We ran Boltzmann equation in r2SCAN+rVV10 on ordered Mg0.25Zn0.75S [I-42m, no. 121] (temperature: 300) and found that its average κ_lat (r2SCAN+vdW, 300 K) is 19.7 W/mK, its lattice thermal conductivity along the least conductive direction at room temperature (BTE, r2SCAN) is 19.59 W/mK, its ratio of κL in the most conductive direction to that in the least conductive at room temperature (Boltzmann transport, r²SCAN) is 1.01, its average relative linewidth ⟨Γ/ω⟩ at room temperature from the r2SCAN phonon Boltzmann equation is 1.38 % and its off-diagonal share of the lattice thermal conductivity at room temperature from r2SCAN Boltzmann transport is 0.80 %.
We ran r2SCAN with the coupling to phonons on RuZn6 [Fm-3m] and found that its electronic specific heat coefficient γ calculated with r2SCAN is 9.57 mJ/(mol K²).
When ordered MgSe0.2S0.8 [R-3m, no. 166] is calculated with r²SCAN, the mean atomic volume is 18.2 Å^3/atom.
We ran r²SCAN on the (10-13) surface of La3As2Te [P-3m1] and found that its surface energy per unit area is 0.72 J/m².
When the (10-10) surface of LaPd5 [P6/mmm] is calculated with r²SCAN, the surface energy per unit area is 1.46 J/m².
When rock-salt MnO [Fm-3m, no. 225] (temperature: 300) is calculated with HSE06, the Γ_4ph/Γ_total of heat-carrying modes (300 K, BTE, HSE06) is 20.2 % and the cutoff MFP giving half of the total lattice thermal conductivity at room temperature by the BTE with the HSE06 hybrid functional is 52.3 nm.
We ran HSE06 on Ag3AsS4 [Pmn21] and found that its ΔHf is -0.17 eV/atom.
We ran r2SCAN+U on Ca2O8V3 [C2/m, no. 12] and found that its MFP above which phonons contribute half of κL at room temperature from the Boltzmann transport equation with r²SCAN+U is 32.1 nm, its Γ_4ph/Γ_total of heat-carrying phonons at room temperature (r2SCAN+U, BTE) is 4.6 % and its ratio of polycrystalline (50 nm grains) to single-crystal lattice thermal conductivity at room temperature in r2SCAN+U is 61.3 %.
When GeS4Zn2 [I-42m, no. 121] is calculated with HSE06, the theoretical minimum direct band gap is 3.60 eV, the theoretical Eg (with SOC) is 3.58 eV, the calculated density is 3.63 g/cm^3 and the decomposition energy (negative if stable) is 17 meV per atom.
We ran r2SCAN+U+rVV10 on O7Si2Ti2 [C2/m, no. 12] and found that its calculated density is 3.63 g/cm^3 and its decomposition energy (negative if stable) is -5 meV per atom.
We ran HSE06 on ordered ZnTe0.75Se0.25 [R3m, no. 160] and found that its theoretical minimum direct band gap is 1.58 eV, its calculated density is 5.45 g/cm^3 and its decomposition energy (negative if stable) is 21 meV per atom.
We ran r2SCAN+rVV10 on Cd2HgS3 [Cmc21, no. 36] and found that its bulk modulus K is 62 GPa.
We ran r²SCAN on six-layer hexagonal BaO3Ru and found that its theoretical band gap Eg is 0.00 eV.
Experiment gives BiPd2 (B8_1, P63/mmc) a band gap of 0 eV (a metal, no gap). When BiPd2 [Cmc21, no. 36] is calculated with r2SCAN+rVV10, the theoretical band gap Eg is 0.00 eV.
When spinel Al2CdO4 [Fd-3m, no. 227] is calculated with r2SCAN0, the total magnetic moment per atom is 0.00 μB per atom.
We ran r2SCAN with independent particles and G0W0's gap, where absorption reaches 1 per μm on Zn2WO4 [Imm2] (gap: G0W0, wavelength: 248, thickness: 500) (remark: by direct transitions alone, 0.16 eV above the indirect gap) and found that its photon energy at which the absorption coefficient reaches 1 μm⁻¹ is 2.02 eV.
We ran G₀W₀@r2SCAN, with spin-orbit coupling where it matters, at 300 K on Ba2O6ThZr [C2/m, no. 12] and found that its conduction-band density of states mass from G₀W₀ is 0.66 m₀.
We ran r²SCAN on O12Sb5Y3 [I-43m, no. 217] and found that its mean atomic volume is 15.7 Å^3/atom.
When a Cr8O21(10-2) slab [P1, no. 1] is calculated with r²SCAN, the surface energy per unit area is 0.39 J/m².
When MgGeP2 [I-42d] is calculated with Slack's formula on r2SCAN's elastic constants, the κL (Slack, 300 K) is 6.5 W/mK.
When Ge2Hf3 [P4/mbm, no. 127] is calculated with r²SCAN, the rms Fermi velocity is 3.74 10⁵ m/s, the ωp (E ∥ a) is 3.30 eV, the plasma frequency for light polarized along b is 3.30 eV and the plasma frequency ωp along c is 3.75 eV.
We ran HSE06 on Cu2GaTe3 [Cc, no. 9] (remark: without scattering by electrons; metallic, and in good metals electrons carry most of the heat; the lattice part leaves out scattering by electrons, so may be too high) and found that its HSE06 lattice thermal conductivity in the a direction at room temperature from the phonon BTE is 9.10 W/mK, its κph,b (300 K, HSE06 BTE) is 8.53 W/mK, its HSE06 κph(300 K) along the crystallographic c axis from the Peierls–Boltzmann equation is 9.01 W/mK, its direction-averaged LTC in the isotopically pure limit at room temperature (phonon BTE at the HSE06 level) is 8.93 W/mK and its largest principal value of the lattice thermal conductivity tensor at room temperature (HSE06, phonon BTE) is 9.34 W/mK.
We ran r2SCAN, with independent particles on CoSn2 [I4/mcm, no. 140] (gap: HSE06, wavelength: 365, period: 100, width: 30, height: 150) and found that its film RI at 365 nm is 4.17 and its film k at 365 nm is 3.78.
When NdScSi [I4/mmm, no. 139] is calculated with r2SCAN+rVV10, for the best-conducting or the mean polarisation (remark: above a zero of ε1 at 0.50 eV that is too damped to count), the lowest plasmon resonance energy (max-conductivity or avg. polarization) is 13.92 eV.
We ran r²SCAN on TmAu2 [I4/mmm] and found that its principal plasma energy ratio ħω_p,mid/ħω_p,max is 0.97, its total solar absorptance of a smooth, flat surface is 47 %, its light transmittance τv of a layer of thickness 10 nm under daylight illumination is 23 %, its −ε′/ε″ (633 nm) is 0.00, its optical reflectance for 633 nm light is 55 % and its ΔR between polarizations at 633 nm is 2 points.
When pyrochlore Lu2O7Sn2 is calculated with DD-RSH-CAM with spin-orbit coupling, the theoretical band gap Eg is 5.61 eV.
In experiments on Li3BN2 (P42/mnm), the volume is 9.45 Å³/atom (diffraction). We ran optB86b-vdW on Li3BN2 [P42/mnm] and found that its mean atomic volume is 9.3 Å^3/atom.
Experiment gives O3PbSr (Pnma) a band gap of 1.76 eV (optical). When orthorhombic perovskite O3PbSr is calculated with G0W0 with spin-orbit coupling, the theoretical band gap Eg is 1.56 eV.
We ran r²SCAN on AsLaTe [Pnma, no. 62] and found that its bulk modulus K is 61 GPa.
When NaRb12 [Im-3, no. 204] is calculated with r²SCAN, the theoretical band gap Eg is 0.00 eV.
We ran anisotropic Eliashberg theory in r2SCAN on Mg3NiSi3 [C2/m, no. 12] and found that its anisotropic Eliashberg Tc (r2SCAN, with any spin-orbit correction) is 0.5 K.
Experiment gives Ba2CoSi2O7 (P-421m) a volume of 14.85 Å³/atom (293 K, diffraction). We ran r2SCAN+U on Ba2CoSi2O7 [P-421m] and found that its mean atomic volume is 15.3 Å^3/atom.